{"formula": "Ir2NiPtSi4", "sg": "Pm", "case": "Ru_Ir (next to 2 Ir, 2 Ni and 6 Si), 1 in 8", "xc": "PBEsol", "average DOS within approximately ±0.4 eV of the Fermi level [states/eV per atom]": 0.251}
{"formula": "(0 1 0) O4SiSn surface", "sg": "Cmmm", "case": "9.7 Å film", "xc": "HSE06@PBE", "valence band maximum below the vacuum level [eV]": 8.28}
{"formula": "AgCuS2", "sg": "P2_1/c", "xc": "PBE", "average volume per atom [Å³/atom]": 19.7}
{"formula": "Bi3Lu3NiPt2", "sg": "Imm2", "xc": "PET-OMat-S+D3(BJ) (machine-learned potential)", "frequency of the lowest Γ-point optical mode (negative values denote imaginary frequencies) [cm-1]": 70.59}
{"formula": "NiPdSi2", "sg": "Pmn2_1", "xc": "PET-OMat-S (machine-learned potential)", "enthalpy of formation [eV per atom]": -0.45}
{"formula": "Ge3Si2Sn", "sg": "P3m1", "case": "Si_Ge (q = 0) (next to 1 Si and 3 Sn), 24-atom cell, from the pure elements", "xc": "PBE", "remark": "doubtful: it includes the strain energy of another functional's geometry", "E_form [eV]": -0.03}
{"formula": "IrPtAl2", "sg": "P4/mmm", "xc": "PBE", "average DOS within approximately ±0.4 eV of the Fermi level [states/eV per atom]": 0.244}
{"formula": "beta-As2BaZn2", "sg": "I4/mmm", "xc": "r2SCAN", "average DOS within approximately ±0.4 eV of the Fermi level [states/eV per atom]": 0.041}
{"formula": "FeSbS", "sg": "P21/c", "case": "(010) surface, 5.8 Å film", "xc": "SevenNet-l3i5 (machine-learned potential)", "E_surf [J/m²]": 0.71}
{"formula": "AgO3Ta", "sg": "R-3c", "xc": "AM05", "average volume per atom [Å³/atom]": 12.0, "measured": "AgO3Ta (R3c): volume = 12.10 Å³/atom (diffraction)"}
{"formula": "As3Ga5P2", "sg": "Cm", "case": "Si_As (site 2 of 3), 1 in 9", "xc": "PET-OMat-S (machine-learned potential)", "ΔE_sub [eV]": 1.18}
{"formula": "Se3SnTeZr", "sg": "P3m1", "case": "Bi_Sn, 1 in 4", "xc": "SevenNet-l3i5 (machine-learned potential)", "remark": "doubtful: it includes the strain energy of another functional's geometry", "ΔE_sub [eV]": 0.38}
{"formula": "CdO8Sn2Zn3", "sg": "Pm", "xc": "MACE-MPA-0 (machine-learned potential)", "remark": "doubtful: the cell and its end members may not have kept one structure", "alloy formation enthalpy from the Pbam parent compounds Cd2SnO4 and Zn2SnO4 [meV/atom]": 33.95}
{"formula": "As3Hf2Si", "sg": "P-4m2", "case": "Pb_As (8-fold site), 1 in 12", "xc": "PBEsol", "ΔE_sub [eV]": 2.28}
{"formula": "CdIPSr", "sg": "Pmm2", "xc": "optB88-vdW", "theoretical widest DOS gap near the Fermi level EF [eV]": 0.981, "theoretical HOMO-LUMO gap [eV]": 0.981}
{"formula": "AlMg5Zn2", "sg": "Amm2", "xc": "PBEsol", "remark": "doubtful: it includes the strain energy of another functional's geometry", "alloy formation enthalpy from the Amm2 parent compounds Mg5Al3 and Mg5Zn3 [meV/atom]": 6.068}